Calculated properties

- (0001)-oriented hcp copper surface, 10.3 Å film: MEAM (force field) surface energy 1.15 J/m2 [measured: Cu (Fm-3m): mean surface energy = 1.7 J/m² (approximate, solid-vapour)]
- RhCo2, (001) film, about 12 Å thick ({110} on the underlying cubic axes), with Pt for the outermost Co: GGA-PBEsol average distance from each atom to its closest neighbor 2.520 Å, distance between the outermost atomic planes 10.51 Å, nearest-neighbor distance between a substituted site and the rest of the film 2.632 Å
- (100)-oriented monoclinic ordered Mg₀.₆Zn₀.₄O surface (space group C2/m), 8.6 Å film: LDA average distance from each atom to its closest neighbor 1.963 Å, separation of the film's two opposite outermost atomic planes 7.626 Å, shortest interatomic distance d_min 1.852 Å
- (101̄1)-oriented rhombohedral Ni₂Cu₃ surface (space group R3̄m), 4.3 Å film: MEAM (force field) surface energy 1.57 J/m2
- cubic KIn₃ (space group Fm3̄m): MACE-MPA-0 (machine-learned potential) volume per atom 30.0 A^3/atom
- TaMoC2 (space group P-6m2), (11-20) surface, 5.9 Å film: GGA-PBEsol surface energy 3.35 J/m2
- WP, (11-20) film, about 10 Å thick, with Sb for the outermost P: GGA-PBEsol average distance from each atom to its closest neighbor 2.484 Å, distance between the outermost atomic planes 9.661 Å, nearest-neighbor distance between a substituted site and the rest of the film 2.840 Å
- (101̄0)-oriented wurtzite boron monophosphide surface (space group P6₃mc), 13.8 Å film: PET-OMAD-S (machine-learned potential) surface energy 1.75 J/m2
- orthorhombic TiNbGe₄ (space group F222): MACE-MPA-0 (machine-learned potential) bulk modulus B_0 156 GPa
- hexagonal caesium (Cs) (space group P6₃/mmc), (0001) facet, 13.2 Å film: LDA WF 2.29 eV [measured: Cs (Im-3m): work function = 1.95 eV]
- C (space group Fd-3m), P substituting for C, 1 in 32: r²SCAN (remark: doubtful) substitutional energy 6.24 eV
- Li2TaNbO6 (space group R3), Zr substituting for Ta, 1 in 4: GGA-PBE (remark: doubtful) cell spin magnetic moment 0.999 Bohr magnetons, largest on-site spin moment 0.059 Bohr magnetons